Calculated properties

- Nb5WCo4 (space group P4/mmm), on the lattice of Nb5WMo4: r²SCAN magnetization M 0.72 Bohr magnetons per atom
- HKSe (space group P2₁/m): PET-MAD-S 1.6 (machine-learned potential) (remark: doubtful: it relaxed to a cell whose proportions differ from the given one's by over 8%) Hill-averaged shear modulus GH 9.44 GPa, E_Hill 23.18 GPa, Poisson's ratio νH in the Hill approximation 0.228, polycrystalline P-wave velocity 3.232 km/s, vt (polycrystal) 1.918 km/s, Debye temperature (elastic) 214.3 K
- CaZrO3 (space group Amm2): TASK 50th-percentile optical transition energy 9.901 eV
- Al₂C₂NbZr₃ (space group P3m1): WC formation energy per atom -0.70 eV per atom
- V4C3 (space group R-3m): OFR2 N(E) within ~0.2 eV of EF 0.476 states/eV per atom
- ZrTaNi2Ge4 (space group P4mm): LDA (remark: doubtful: it includes the strain energy of another functional's geometry) formation energy per atom -0.51 eV per atom
- C₆H₁₇SbN₂O₅ (space group P1̄): rVV10 CBM effective mass 1.25 m₀
- BiSnTe₃ (space group P2₁/m): LDA (remark: doubtful: it includes the strain energy of another functional's geometry) formation energy per atom -0.19 eV per atom
- AlCr₄Ga (space group P4/nmm): LDA+SOC N(E) within ~0.4 eV of EF 0.793 states/eV per atom
- MnAl (space group Pm-3m), +2.4% biaxial strain in the (001) plane: PBEsol N(E) within ~0.2 eV of EF 0.936 states/eV per atom, ⟨vF⟩ 2.800 10⁵ m/s, spin polarization near the Fermi level -78.59 %, maximum site-projected spin moment 1.842 μB, strain-induced change in total energy 1.240 meV/atom, avg. in-plane stress (+ = tension) 2.281 GPa [experiment: unstrained MnAl (τ, P4/mmm): ordered moment = 1.94 μB (for Mn)]
- S₄TiZr (space group P2/m): HSE06+D3 lattice parameter a 5.902 Å, b lattice parameter 3.529 Å, unit cell dimension c 6.116 Å, crystal density 3.484 g cm⁻³, average distance from each atom to its closest neighbor 2.447 Å, cell angle beta (conventional cell) 90.08 degrees
- n-butane (C₄H₁₀): SCC-DFTB+LJ (tight binding) (remark: doubtful) CBM effective mass 1.21 m₀
- Ag₂AuBiSn (space group P3m1), on the lattice of AuIn2SnBi: SCAN+rVV10 calculated band gap 0.00 eV
- TiNiZn5 (space group P4/mmm), +1.6% biaxial strain in the (001) plane: SevenNet-l3i5 (machine-learned potential) V/N 15.4 A^3/atom
- R-phase BiFeO₃, +2.25% shear strain between [1-100] and [0001]: LDA maximum site-projected spin moment 3.832 μB [experiment: unstrained BiFeO3 (rhombohedrally distorted perovskite, R3c): ordered moment = 4.11 μB (single crystal, for Fe)]
- Cd₂In₃VZn (space group C2/m): PBEsol V/N 20.5 A^3/atom